Computed values

BaSnPCl (No. 160)
functional: HSE06
theoretical smallest valence-to-conduction band gap at the same k-point: 1.599 eV

GeSi3(010) slab (No. 44), 19.2 Å film, hydrogen-capped
functional: HSE06@PBE
theoretical smallest valence-to-conduction band gap at the same k-point: 1.134 eV

yellow thallium monoiodide, 2D sheet, 1 layer
functional: HSE06@PBE
theoretical smallest valence-to-conduction band gap at the same k-point: 3.407 eV
experimental value: bulk TlI (Cmcm): band gap = 2.87 eV (single crystal, 2 K, polarised reflectance)

alumotantite (aluminum orthotantalate), (010) surface plane, 11.4 Å film
functional: PBE0@PBE
theoretical smallest valence-to-conduction band gap at the same k-point: 6.048 eV

ferroelectric lithium metatantalate(11-20) slab (No. 161), 7.7 Å film
functional: HSE06@PBE
theoretical smallest valence-to-conduction band gap at the same k-point: 4.949 eV
experimental value: bulk LiTaO3 (R3c): smallest direct gap = 4.9 eV (298 K)

MgZnTe2(11-20) slab (No. 160), 8.8 Å film
functional: LDA
theoretical smallest valence-to-conduction band gap at the same k-point: 1.963 eV

WMoSe4 (No. 51), 2D sheet, 1 layer
functional: HSE06@PBE
theoretical smallest valence-to-conduction band gap at the same k-point: 2.025 eV
experimental value: bulk WMoSe4 (alloy, P63/mmc): smallest direct gap = 1.6 eV (80 K, reflectance)

tetragonal barium dioxide
functional: PBEsol
theoretical smallest valence-to-conduction band gap at the same k-point: 2.001 eV

GaAlN2(11-20) slab (No. 156), 4.7 Å film
functional: PBEsol+D3
theoretical smallest valence-to-conduction band gap at the same k-point: 1.638 eV

LiOH (anhydrous lithium hydroxide) (No. 129), 2D sheet, 1 layer
functional: HSE06+D4
theoretical smallest valence-to-conduction band gap at the same k-point: 5.452 eV

Sb4S3Te3 (No. 8), 2D sheet, 1 layer
functional: HSE06@PBE
theoretical smallest valence-to-conduction band gap at the same k-point: 1.371 eV

Ga3AlP2As2(11-20) slab (No. 160), 9.8 Å film
functional: HSE06+D3(BJ)
theoretical smallest valence-to-conduction band gap at the same k-point: 1.984 eV

InBPSb (P3m1)
functional: PBE+D3
theoretical smallest valence-to-conduction band gap at the same k-point: 0.414 eV

diamond cubic elemental silicon(001) slab, 10.9 Å film, hydrogen-capped
functional: HSE06@PBE
theoretical smallest valence-to-conduction band gap at the same k-point: 1.821 eV
experimental value: bulk Si (Fd-3m): smallest direct gap = 3.4 eV (300 K)

Cd2ZnSTe2 (P3m1), (11-20) surface, 4.3 Å film
functional: HSE06@PBE
theoretical smallest valence-to-conduction band gap at the same k-point: 2.917 eV

In2TeS (No. 31)
functional: PBE
theoretical smallest valence-to-conduction band gap at the same k-point: 1.194 eV

Mg2AsI(11-20) slab (No. 160), 6.7 Å film
functional: HSE06@PBE
theoretical smallest valence-to-conduction band gap at the same k-point: 2.046 eV

Cd3S2Se(010) slab (No. 44), 12.6 Å film
functional: TPSS
theoretical smallest valence-to-conduction band gap at the same k-point: 1.450 eV

Y2Hf2O7 (yttrium hafnate) (No. 12)
functional: LDA
theoretical smallest valence-to-conduction band gap at the same k-point: 4.448 eV

CsSrCl3 (cesium strontium chloride) (No. 63), (110) surface plane, 8.3 Å film
functional: HSE06@PBE
theoretical smallest valence-to-conduction band gap at the same k-point: 6.107 eV

Sb4Se3Te3 (No. 10), 2D sheet, 2 layers
functional: rev-vdW-DF2
theoretical smallest valence-to-conduction band gap at the same k-point: 0.362 eV

Zn3S2Se(100) slab (No. 44), 7.6 Å film
functional: HSE06@PBE
theoretical smallest valence-to-conduction band gap at the same k-point: 3.567 eV

1T-hafnium(IV) sulfide (No. 164), 2D sheet, 1 layer
functional: PBEsol
theoretical smallest valence-to-conduction band gap at the same k-point: 2.071 eV

MoSeTe (No. 156), 2D sheet, 4 layers
functional: rVV10
theoretical smallest valence-to-conduction band gap at the same k-point: 0.730 eV

GeSi4C(010) slab (No. 8), 3.6 Å film
functional: PBE
theoretical smallest valence-to-conduction band gap at the same k-point: 1.239 eV

zinc-blende SiGe(110) slab, 4.0 Å film, hydrogen-capped
functional: HSE06@PBE
theoretical smallest valence-to-conduction band gap at the same k-point: 2.841 eV

TlCl (thallium monochloride) (No. 225), (001) surface plane, 13.1 Å film
functional: WC
theoretical smallest valence-to-conduction band gap at the same k-point: 2.955 eV
experimental value: bulk TlCl (CsCl structure, Pm-3m): smallest direct gap = 3.41 eV (4.2 K, X6+ to X6-)

KSbS2(001) slab (No. 15), 8.9 Å film
functional: r2SCAN
theoretical smallest valence-to-conduction band gap at the same k-point: 1.680 eV
experimental value: bulk KSbS2 (C2/c): band gap = 1.67 eV (polycrystal, 300 K, database entry flagged as not calculated)

ScCl3 (R-3), sheet, 1 layer
functional: LDA
theoretical smallest valence-to-conduction band gap at the same k-point: 3.759 eV

Bi2O2Se (bismuth oxyselenide) (No. 139), (101) surface plane, 11.1 Å film
functional: PBE0@PBE
theoretical smallest valence-to-conduction band gap at the same k-point: 2.833 eV

Ta2O5 (ditantalum pentoxide) (No. 65), (110) surface plane, 14.9 Å film
functional: PBE
theoretical smallest valence-to-conduction band gap at the same k-point: 2.799 eV
experimental value: bulk Ta2O5 (Amm2): band gap = 4.0 eV (powder, diffuse reflectance)

RbK5Cl6(010) slab (No. 12), 20.0 Å film
functional: HSE06@PBE
theoretical smallest valence-to-conduction band gap at the same k-point: 5.685 eV